Within r²SCAN+U+rVV10, Cs3CoO3I [P21/m] is found to have a magnetic moment of 0.00 μB/atom.

Within r²SCANh, Ca₂RuH₄ [P4₂/mnm] is found to have a calculated Eg^dir of 1.84 eV, a density ρ of 3.50 g cm⁻³ and a formation energy with respect to competing phases of 48 meV per atom.

CoSeS [P2₁3] (transition: Curie) was studied in PBE linear response, where its Weiss constant θ from linear-response Jij equals 413 K and its energy width of the spin-wave dispersion from a linear-response (LR) calculation equals 294 meV.

Within r²SCAN+U, tetragonal Ba₂CoSi₂O₇ is found to have a volume of 15.3 Å³/atom. Experimentally, it has a volume of 14.85 Å³/atom (293 K, diffraction).

Within GGA-PBE, MgAu₃ [I4/mmm] is found to have a volume of 17.8 Å³/atom. Experimentally, MgAu3 (Cmcm) has a volume of 16.92 Å³/atom (diffraction).

Within r²SCAN+rVV10, CaBiO₂Cl [Cmcm] is found to have a density ρ of 5.78 g cm⁻³, a formation energy with respect to competing phases of 16 meV per atom and an E_coh of 4.63 eV per atom.

CaNiO3 [Pnma] (no spin) was studied in r²SCAN+U, where its volume equals 10.1 Å³/atom.

Within HSE, Na₂NiCoO₄ [P2/m] is found to have an Eg (HSE06) of 1.57 eV.

Ca₃PbHgO₆ [R-3c] was studied in r²SCAN, where its magnetic moment equals 0.00 μB/atom.

Within r²SCAN+D4, Ag₂Se [P4/nmm] is found to have a density ρ of 6.93 g cm⁻³. When Ag2Se (P212121) is measured, the density is 8.19 g/cm³.

Within DD-r²SCANH with spin-orbit coupling, TiBAsO₆ [P1] is found to have a smallest vertical gap relative to the band gap Eg, both from DD-r2SCANH of 0.23 eV.

LaTaO₄ [I4₁/a] was studied in r²SCAN, where its volume equals 14.2 Å³/atom. Experimentally, LaTaO4 (Cmc21) has a volume of 13.70 Å³/atom (diffraction).

Within GGA-PBE, full-Heusler Co₂MnSb is found to have a heat of formation of -0.05 eV per atom.

Within r²SCANh, ordered Sc₀.₅Al₀.₅N [R-3m] is found to have a volume of 9.8 Å³/atom.

Within r²SCAN+D4, POF3 [R-3m] is found to have a volume of 15.1 Å³/atom.

Within r²SCAN+rVV10, TlTe [R3m] is found to have a volume of 37.1 Å³/atom. Experiment gives TlTe (I4/mcm) a volume of 32.37 Å³/atom (diffraction).

ZnAlF₅ [Immm] was studied in r²SCAN, where its volume equals 11.5 Å³/atom.

Hf₂N [P4₂/mnm] was studied in r²SCAN, where its volume equals 15.4 Å³/atom.

Within GGA-PBE, Ba2PbMnO6 [Fm-3m] is found to have a compression modulus of 123 GPa.

LiCrTiO4 [Imma] (element: Li) was studied in r²SCAN+U, where its mean binding energy of lithium in the interstices equals 1.33 eV per atom, its V_avg for Li intercalation equals 1.33 V, its relative volume change on filling with lithium equals 1.2 %, its lithium atoms accommodated per host formula unit equals 1 and its ΔE vs. competing phases (Li-filled host) equals 42 meV per atom.

Within HSE, RbNaPb₂Se₃ [P-1] is found to have a calculated Eg of 1.69 eV.

Within r²SCAN, LiAlC [Pnma] is found to have a magnetic moment of 0.00 μB/atom.

Within r²SCAN, UO2(O2)·4H2O [C2/c] is found to have a volume of 9.8 Å³/atom. Measurements on it find a volume of 9.79 Å³/atom (diffraction).

Within r²SCAN, ZrTa₂Os₂Ir [Imma] is found to have a volume of 16.5 Å³/atom.